Simulation summary

Crystal	Space group	Functional	Calculated Eg [eV]	observed
MgNb2O6 (magnesium niobate)	P-3, trigonal	DFT (r2SCAN)	3.92	MgNb2O6 (Pbcn): optical gap 4.2 eV (single crystal, 15 K, optical absorption edge)
Al2Pb2Ba2O7	P-3m1, trigonal	DD-r²SCANH with spin-orbit coupling	4.84	-
Cs2TeS2	Cmc21	DD-RSH-CAM with spin-orbit coupling	2.78	-
PbSCNCl	Pnma, orthorhombic	DFT (r2SCAN)	3.44	-
NaBO2	Cmc21	hybrid DFT (HSE06)	6.15	-
TlI-type tin monosulfide	-	hybrid DFT (HSE06)	0.64	SnS (herzenbergite, Pnma): band gap 1.1 eV (indirect)
elpasolite cesium sodium indium chloride	-	hybrid DFT (HSE06)	4.58	optical gap 4.9 eV (powder, UV-vis absorption)
Bi2KO2Cl3	Cmcm, orthorhombic	hybrid DFT (HSE06)	3.57	-
BeTiO3 (beryllium titanate)	R-3c, rhombohedral	hybrid DFT (HSE06)	4.04	-
Ba2TeI2	R-3m, rhombohedral	hybrid DFT (HSE06)	3.42	-
MgCdSn2P4	I-4	r²SCAN+rVV10	1.35	-
BaNaP	P-62m, hexagonal	r²SCANh	1.71	-